Simulation summary

With PET-OMAD-S (machine-learned potential), we obtain for ordered Ag3Sn0.5Ge0.5 (space group Pmm2, No. 25) (remark: without LO-TO splitting) a highest zone-center phonon frequency of 156 cm⁻¹. With PBE, we obtain for a sheet of WSeTe (+1% biaxial strain in its plane) (remark: without LO-TO splitting) a highest zone-center phonon frequency of 270 cm⁻¹. Calculations on SrHfNi4Si4 (space group C2/m) with MACE-MPA-0 (machine-learned potential) (remark: without LO-TO splitting) yield a highest zone-center phonon frequency of 376 cm⁻¹. With PBEsol, we obtain for TaB2 (space group P6/mmm) (on the lattice of VB2) (remark: without LO-TO splitting) a highest zone-center phonon frequency of 978 cm⁻¹. With PBEsol, we obtain for AlB2-type scandium diboride (-1% [11-20] uniaxial strain) (remark: without LO-TO splitting) a highest zone-center phonon frequency of 795 cm⁻¹. Calculations on LiGaC (space group F-43m, No. 216) with PET-OMAD-S (machine-learned potential) (remark: without LO-TO splitting) yield a highest zone-center phonon frequency of 535 cm⁻¹. Calculations on ordered Hf0.25Zr0.75O2 (space group Pm, No. 6) with MACE-MPA-0+D3(BJ) (machine-learned potential) (remark: without LO-TO splitting) yield a highest zone-center phonon frequency of 676 cm⁻¹. Calculations on tin diselenide (space group P-3m1, No. 164) (in the unit cell of PtSe2) with PBE+D3(BJ) (remark: without LO-TO splitting) yield a highest zone-center phonon frequency of 240 cm⁻¹. With SevenNet-l3i5 (machine-learned potential), we obtain for CoCdO3 (space group C2/c, No. 15) (remark: without LO-TO splitting) a highest zone-center phonon frequency of 568 cm⁻¹. With PBEsol, we obtain for TiSi2O6 (space group C222, No. 21) (-0.75% isotropic strain within the (001) plane) (remark: without LO-TO splitting) a highest zone-center phonon frequency of 1157 cm⁻¹. Calculations on Al2AsSb (space group R3m) (+2% biaxial strain in the (11-20) plane, other dimensions held) with PBE (remark: without LO-TO splitting) yield a highest zone-center phonon frequency of 328 cm⁻¹. Measurements on unstrained In0.5Ga0.5P (alloy, F-43m) find a highest zone-centre phonon of 372 cm⁻¹ (infrared transmission). With PET-OMAD-S (machine-learned potential), we obtain for CuPt-ordered In0.5Ga0.5P (space group R3m, No. 160) (+2% isotropic strain within the (0001) plane) (remark: without LO-TO splitting) a highest zone-center phonon frequency of 339 cm⁻¹.